- CoCu2Al4 (R-3m), neutral O interstitial, 28-atom cell: r²SCAN maximum host-atom displacement 0.257 Å
- BaTa2As2O11 (R-3m), Ge_As center, dopant: Ge, 12.5%: r²SCAN (remark: doubtful: the cell's symmetry or starting geometry may have kept it from a lower structure) avg. dopant–NN distance (4 neighbors) 1.742 Å
- La4AgZn2Al (R-3m): r²SCAN formation energy from the elements -0.32 eV per atom
- Ir2Co (C2/m), (100) surface, 14.0 Å film: r2SCAN+rVV10 work function Φ 5.08 eV
- TaWMo2P4 (P3m1), (11-20) facet, thickness t = 6.4 Å: r²SCAN DOS within ~0.2 eV of EF 0.774 states/eV per atom
- BaAg2Zn2 (I4/mmm), (1 0 0) facet, thickness t = 4.7 Å: HSE work function Φ 3.08 eV
- MgZn3O4 (I4/mmm), (100) surface, 8.5 Å film: MACE-MPA-0 (machine-learned potential) E_surf 0.69 J m-2
- W2RuNi, film with its surfaces parallel to the (100) planes, ~8 Å thick ({110} of the parent tetragonal lattice), outermost Ni replaced by Ir: BLYP DOS within ~0.2 eV of EF 1.018 states/eV per atom
- Pb2SeTe (Pmn21), (010) surface, 12.6 Å film: HSE (remark: doubtful: the cells may differ in a second way, such as a distortion that only some of them made, so their differences needn't come from the stated change) calculated band gap 1.06 eV [expt.: bulk PbSe0.5Te0.5 (alloy, Fm-3m): band gap 0.3 eV (300 K, optical gap)]
- Ba3Mg4La (P4/mmm): r²SCAN DOS within ~0.4 eV of EF 0.937 states/eV per atom
- NaBaHgBi (F-43m): GGA-PBEsol Voigt–Reuss–Hill shear modulus 11.84 GPa, VRH-averaged elastic modulus E 31.09 GPa, stiffness matrix element C11 46.33 GPa, stiffness matrix element C12 18.25 GPa, stiffness matrix element C44 10.57 GPa
- Ba2Sr8Mg (C2/m), (1 1 0) facet, thickness t = 12.1 Å: r²SCAN DOS within ~0.2 eV of EF 1.468 states/eV per atom
- Y3NiIn3Si2 (P31m): GGA-PBEsol DOS within ~0.4 eV of EF 0.471 states/eV per atom
- FeCo3Ni4 (R3m), (11-20) facet, thickness t = 4.9 Å: r²SCAN E_surf 2.45 J m-2
- hexagonal YGaO3 (P6_3cm), P_O center (site 3 of 4), substitution level 1/18: r²SCAN total spin moment per cell 1 Bohr magnetons, largest atomic spin magnetic moment 0.304 Bohr magnetons
- Ti2VTa3Ge3 (Amm2): r²SCAN mean interatomic distance between vanadium and its 12 nearest neighbouring atoms 2.824 Å
- Ir3CoSi2 (Pmc21): HSEsol DOS within ~0.4 eV of EF 0.310 states/eV per atom, spin polarization around the Fermi energy 3.36 %, largest atomic spin magnetic moment 1.960 Bohr magnetons
- La2Pt3NiIn2 (P3m1): r²SCAN DOS within ~0.2 eV of EF 0.490 states/eV per atom
- Be2Hf (P6/mmm), Ga_Be center, substitution level 1/24: MS-B86bl energy of substitution -0.87 eV
- Y3CuAg2 (P4/mmm): r²SCAN compression modulus 73 GPa
- ScZrFeGe2 (C2/m): GGA-PBEsol formation energy from the elements -0.76 eV per atom
- MgNb2Rh3 (P4/mmm): GGA-PBEsol lowest ω_opt(Γ) (< 0 if imaginary) 85.99 cm-1
- MgIrP (P21/c), (010) surface, 7.7 Å film: DFT-LDA work function Φ 4.32 eV
- Ti4MoBi (C2/m): PBEsol+DMFT maximum long-time d-shell magnetic moment in the paramagnetic phase 0.122 Bohr magnetons, maximum short-time (τ = 0) d-shell moment 1.723 Bohr magnetons, quasiparticle mass renormalization 1.177
- LaPdCuGa (R3m): HSE12s calculated band gap 0.00 eV
- Sn6SiO8 (F-43m), Fe_Si center, substitution level 1/4: r2SCAN+rVV10 energy of substitution 4.65 eV
- Y3NiIn5 (P-62m), (10-10) surface, 12.8 Å film: vdW-DF-cx work function Φ 3.29 eV
- La4As2SbBi (P2/m), Lu substituting for La (next to 3 As, 2 Bi and 1 Sb), 1 in 16: GGA-PBEsol DOS within ~0.4 eV of EF 0.232 states/eV per atom
- VRuCoPt (Pmmm), neutral Pt-on-V antisite, 32-atom cell, from the pure elements: HSE (remark: doubtful: it includes the strain energy of another functional's geometry) E_f 2.45 eV
- Li2PdTeO6 (R3), neutral Te_Pd center, 40-atom supercell, referenced to the pure elements: GGA-PBEsol E_f -0.42 eV
- RuAl12 (Im-3), (0 0 1) facet, thickness t = 3.7 Å: HSE (remark: doubtful: it includes the strain energy of another functional's geometry) E_surf 1.22 J m-2
- ε-indium monoselenide (P-6m2), Re_In center (site 1 of 2), dopant: Re, 25%: SCAN+rVV10 calculated HOMO-LUMO gap 0.000 eV